Simulation summary

rock-salt NaCl (Fm-3m) | LDA | static dielectric constant: 5.5 [measured: static permittivity 5.9]
EuNiIn4 (P21/m) | PBE+U | magnetic moment: 0.00 μB/atom
monoclinic gallium aluminum indium phosphide (Ga6AlInP8) (Pm), +1.6% uniaxial strain along [010] | HSE06@PBE | calculated smallest direct gap: 2.034 eV
rhombohedral MnNi intermetallic (R-3m) | GGA-PBEsol (remark: doubtful) | density: 9.170 g/cm³ | mean distance to the nearest neighbour: 2.421 Å | lattice constant a: 2.421 Å | lattice constant c: 12.16 Å | mean distance from the Mn site to its 12 nearest neighbours: 2.442 Å
tetragonal calcium hafnium vanadium oxide (Ca2HfVO6) (P4/mmm) | GGA-PBEsol | formation energy: -2.97 eV/atom
tetragonal Zn2SeTe (P-4m2) | GGA-PBEsol | lowest optical phonon at the zone centre (negative if imaginary): 58.55 cm⁻¹
tetragonal rubidium copper gallium nitride (RbCuGaN2) (P-4m2), on the lattice of RbCuAlN2 | LDA | magnetic moment: 0.19 μB/atom
3C-silicon carbide, -1% uniaxial strain along [001] | LDA (remark: doubtful: the result may have an error that comes from the set-up or the analysis) | electron effective mass: 0.30 m_e [measured: unstrained SiC (cubic, F-43m): electron mass 0.345 m_e (average mass at X valley)]
L10 NiFe (P4/mmm), -2.4% biaxial strain in the (001) plane | GGA-PBEsol | strain normal to the (001) plane: 2.353 %
rhombohedral silver copper antimonide (AgCu2Sb) (R-3m), at 4.5 GPa | GGA-PBEsol | density of states within about 0.2 eV of the Fermi level: 0.323 states/eV per atom
Pt6Ge2Si (P-62m) | r²SCAN (remark: doubtful: it includes the strain energy of another functional's geometry) | formation energy: -0.46 eV/atom
La2Cl3Br3 (Pm), +3.6% shear strain between [010] and [001] | GGA-PBEsol | mean distance to the nearest neighbour: 2.941 Å | shortest distance from Br to its first shell of neighbours: 3.020 Å | longest distance from Br to its first shell of neighbours: 3.693 Å